- trigonal Al$_{3}$Ir$_{2}$ (P$\bar{3}$m1): DFT-PBEsol average volume per atom 15.4 Å3/atom
- vacancy-ordered double perovskite Rb2SnCl6 (Fm-3m): DFT-PBEsol average volume per atom 28.6 Å3/atom [experiment: volume 28.94 Å³/atom (diffraction)]
- tetragonal GaZnCuIr (I$\bar{4}$m2): r²SCAN+SOC average volume per atom 13.3 Å3/atom
- tetragonal In$_{2}$B$_{2}$AsSb$_{3}$ (P$\bar{4}$m2): DFT-HSE06 average volume per atom 24.1 Å3/atom
- C15 V$_{2}$Hf (Fd$\bar{3}$m): PET-OMat-S (machine-learned potential) average volume per atom 16.3 Å3/atom [experiment: volume 16.87 Å³/atom (diffraction)]
- Sr2AlNbO6 (I4/m): DFT-PBEsol average volume per atom 11.7 Å3/atom
- ZrS2 (R-3m): HSE06+D3(BJ) average volume per atom 21.9 Å3/atom
- triclinic TaScLu$_{5}$O$_{12}$ (P1): DFT-PBEsol average volume per atom 12.4 Å3/atom
- monoclinic ordered Pd$_{2}$In$_{0.5}$Ga$_{0.5}$Al$_{2}$ (C2/m), -3% uniaxial strain along [001]: DFT-r2SCAN average volume per atom 16.5 Å3/atom
- rhombohedral TaScP$_{2}$ (R$\bar{3}$m): LAK average volume per atom 17.5 Å3/atom
- tetragonal Ga$_{2}$Te$_{5}$ (I4/m), +1.2% uniaxial strain along [001]: DFT-PBEsol average volume per atom 30.4 Å3/atom
- Al3PAsSb (P3m1): DFT-PBEsol average volume per atom 24.1 Å3/atom
- trigonal ordered Hf$_{1.5}$Ti$_{0.5}$CGe (P3m1): r²SCAN+SOC average volume per atom 15.2 Å3/atom
- BePb2SSe2 (P-3m1): MACE-MPA-0 (machine-learned potential) average volume per atom 23.2 Å3/atom
- ZnScGaS3Te (P1): DFT-PBEsol average volume per atom 24.3 Å3/atom
- triclinic NiK$_{4}$Sb$_{2}$S$_{8}$ (P$\bar{1}$): DFT-PBEsol average volume per atom 27.8 Å3/atom
- monoclinic Cd$_{3}$ZnMg$_{2}$Se$_{3}$Te$_{3}$ (Cm): DFT-HSE06 average volume per atom 30.2 Å3/atom
- tetragonal CuSiP$_{2}$ (I$\bar{4}$2d): PET-MAD-S 1.6 (machine-learned potential) average volume per atom 17.7 Å3/atom
- monoclinic ordered SrZn$_{0.5}$Cd$_{1.5}$AlSi (C2): PET-OMat-S (machine-learned potential) average volume per atom 22.9 Å3/atom
- rhombohedral ZnCaSi$_{2}$ (R$\bar{3}$m): DFT-PBEsol average volume per atom 19.2 Å3/atom
- orthorhombic Co$_{2}$LaB$_{2}$ (Fddd): SevenNet-l3i5 (machine-learned potential) average volume per atom 13.1 Å3/atom
- rhombohedral ScC$_{3}$O$_{6}$H$_{3}$ (R3m): DFT-r2SCAN average volume per atom 8.6 Å3/atom
- tetragonal Al$_{2}$CuCo$_{3}$ (P4mm): AM05 average volume per atom 11.4 Å3/atom
- monoclinic SnPb$_{2}$MgTeS$_{3}$ (Pm): PET-OMat-S (machine-learned potential) average volume per atom 27.1 Å3/atom
- Cs2SN2 (R-3m): DFT (LDA) average volume per atom 25.6 Å3/atom
- monoclinic ordered Ga$_{1.5}$Al$_{0.5}$NP (Cm): DFT-PBEsol average volume per atom 15.2 Å3/atom
- monoclinic ordered Ga$_{0.5}$Al$_{0.5}$P$_{0.75}$Sb$_{0.25}$ (C2), at 6 GPa: GFN1-xTB (tight binding) average volume per atom 21.2 Å3/atom
- cubic Mo$_{2}$MgO$_{4}$ (Fd$\bar{3}$m), at 6 GPa: DFT-PBEsol average volume per atom 10.6 Å3/atom
- orthorhombic Hg$_{3}$SSe$_{2}$ (Cmc2$_{1}$): Stillinger-Weber (force field) average volume per atom 27.1 Å3/atom
- orthorhombic Rh$_{2}$Ta (Cmcm), -3.6% biaxial strain in the (010) plane: MS-B86bl average volume per atom 14.4 Å3/atom
- hexagonal La$_{2}$AgC$_{3}$O$_{9}$F (P$\bar{6}$m2): DFT-PBEsol average volume per atom 12.2 Å3/atom
- trigonal Th$_{2}$NAsO (P3m1), +1.5% biaxial strain in the (0001) plane: r²SCAN+D3(BJ)-ATM average volume per atom 20.2 Å3/atom